Computed values

YCo3 (space group C2/m) was studied in HSE06, where its largest atomic spin magnetic moment equals 2.001 μ_B. In experiments on YCo3 (R-3m), the ordered moment is 0.55 μB (single crystal, for Co, polarised neutron diffraction).